In2GaAlS6 (indium gallium aluminum sulfide) (Cm, monoclinic), biaxial ε_∥ = +1%, (010) plane
functional: PBEsol
volume: 22.2 Å³ per atom

Pb2MnZnO4 (P4/mmm)
functional: PBE
remark: not the ground state
volume: 15.7 Å³ per atom

In3BP4 (P-43m), at 0.5 GPa
functional: PBE
volume: 21.8 Å³ per atom

ordered Ge0.5Si0.5O2 (P-421m, tetragonal), biaxial ε_∥ = +1.2%, (001) plane
functional: PET-OMat-S (machine-learned potential)
volume: 9.0 Å³ per atom

titania (Fd-3m, cubic), external pressure of 1.5 GPa
functional: Buckingham (force field)
volume: 25.0 Å³ per atom
lab value: TiO2 (P42/mnm) at ambient pressure: volume = 10.41 Å³/atom (diffraction)

rock-salt NaBr (Fm-3m)
functional: CHGNet 0.3.0+D3(BJ) (machine-learned potential)
volume: 25.6 Å³ per atom
lab value: volume = 26.64 Å³/atom (diffraction)

RuGe (ruthenium germanide) (P63/mmc, hexagonal), NiAs-type input structure
functional: PBE
volume: 15.7 Å³ per atom

ordered Sn1.5Ge2.5C (Imm2, orthorhombic)
functional: MACE-MPA-0 (machine-learned potential)
volume: 21.3 Å³ per atom

Hf4Al2CN (P-3m1, trigonal)
functional: PBE
volume: 16.3 Å³ per atom

SbYS3 (R3c, rhombohedral), external pressure of 0.5 GPa
functional: LDA
volume: 24.3 Å³ per atom

Sc2AlN3 (scandium aluminum nitride) (P-3m1, trigonal)
functional: r²SCAN
volume: 10.4 Å³ per atom

β-silicon nitride
functional: PET-OMat-S (machine-learned potential)
volume: 10.6 Å³ per atom
lab value: volume = 10.42 Å³/atom (diffraction)

InGaAlP3 (indium gallium aluminum phosphide) (P3m1, trigonal), P3m1 configuration, 0% heteroatomic pairs
functional: PBE
volume: 22.6 Å³ per atom

ScIn3B3 (scandium indium boride) (R3m, rhombohedral)
functional: PBEsol
volume: 20.3 Å³ per atom

Ag-Au-Sn compound AgAuSn8 (C222, orthorhombic)
functional: SevenNet-0 (machine-learned potential)
remark: doubtful: it relaxed to a cell whose proportions differ from the given one's by over 8%
volume: 26.7 Å³ per atom

Ba2Zr2N3F3 (P4mm), -1% biaxial strain in the (001) plane
functional: PET-OMAD-S (machine-learned potential)
volume: 16.3 Å³ per atom